At the HSE06+D3 level, L12 ZrRh3 (space group Pm-3m) shows an atomic volume of 14.4 Å^3/atom. In experiments on it, the volume is 15.14 Å³/atom (diffraction).
At the DFT-HSE06 level, TlSe-type TlInTe$_{2}$ shows a lattice parameter a of 8.643 Å and a c lattice constant of 7.255 Å. Experiment gives it a = 8.48, c = 7.189 Å (tetragonal TlSe-type (B37), powder, X-ray diffraction).
At the DFT-PBE level, rock-salt YbS (space group Fm-3m) shows a compression modulus of 61 GPa. When it is measured, the bulk modulus is 72 GPa (powder, high-pressure X-ray diffraction).
According to BEEF-vdW, Cr2SiO4 (space group Fddd) has a lattice parameter a of 5.749 Å, a lattice constant b of 9.936 Å and a c lattice constant of 11.201 Å. Experiment gives it a = 5.701, b = 9.585, c = 11.165 Å (diffraction, on the paper's own axes).
At the revPBE level, orthorhombic tantalum nickel sulfide (Ta$_{2}$NiS$_{5}$) (space group Cmcm, no. 63) (remark: it relaxed far from the starting structure) shows a lattice parameter a of 3.455 Å, a lattice constant b of 17.326 Å and a c lattice constant of 15.297 Å. In the lab, it shows a = 3.415, b = 12.146, c = 15.097 Å (orthorhombic, earlier experimental structure determination, on the paper's own axes).
At the optB86b-vdW level, orthorhombic bismuth gallium oxide (Bi$_{2}$Ga$_{4}$O$_{9}$) (space group Pbam, no. 55) shows an atomic volume of 13.2 Å^3/atom. Experimentally, it has a volume of 12.27 Å³/atom (293 K, diffraction).
According to rVV10, rocksalt EuS (space group Fm-3m, no. 225) has an atomic volume of 25.0 Å^3/atom. When it is measured, the volume is 26.58 Å³/atom (diffraction).
According to revPBE+D3, B1 GdN has a site-resolved spin magnetic moment of Gd of 6.86 μB. As measured, GdN (Fm-3m) has an ordered moment of 7 μB (film, 79.4 nm, for Gd, SQUID saturation magnetisation).
According to HSEsol, antifluorite Li$_{2}$Se (space group Fm-3m, no. 225) has a theoretical band-gap energy of 3.69 eV.
At the rev-vdW-DF2 level, scheelite-type BaWO4 (space group I41/a) shows a theoretical band-gap energy of 4.66 eV.
According to G₀W₀@HSE06, KZn4(BO3)3 (space group P2/c) (on the r2SCAN structure) has a theoretical min. direct gap of 6.48 eV.
At the r2SCAN+rVV10 level, cubic NaClO$_{3}$ shows an atomic volume of 13.6 Å^3/atom. Experiment gives it a volume of 14.12 Å³/atom (diffraction).